DFT results

formula	symmetry	case	method	remark	result	experiment
ordered Sc₀.₆₂₅In₀.₃₇₅N	Pmmm, orthorhombic	neutral scandium vacancy (site 2 of 2), 32-atom supercell	HSE06	-	calculated largest energy gap near the Fermi level 1.687 eV; calculated HOMO-LUMO energy gap ΔEHL 0.000 eV	-
ordered CdS₀.₅Te₀.₅	R3m, rhombohedral	-	HSE06	-	calculated largest energy gap near the Fermi level 0.755 eV; calculated HOMO-LUMO energy gap ΔEHL 0.755 eV	-
KGeO₆I	P312, trigonal	neutral iodine self-interstitial, 54-atom supercell	HSE06	doubtful: a hybrid seldom loses a moment, so this one has probably kept a false state from its start	calculated largest energy gap near the Fermi level 2.552 eV; calculated HOMO-LUMO energy gap ΔEHL 0.000 eV; total spin moment per cell 0.000 μ_B; largest atomic spin magnetic moment 0.000 μ_B	-
ordered BaZr₀.₅Ti₀.₅O₃	Fm3̄m, cubic	neutral interstitial fluorine, 30-atom supercell	r²SCAN+D3(BJ)-ATM	-	calculated largest energy gap near the Fermi level 1.773 eV; calculated HOMO-LUMO energy gap ΔEHL 1.773 eV	undoped BaZr0.5Ti0.5O3 (alloy, Pm-3m): band gap = 3.3 eV (diffuse reflectance)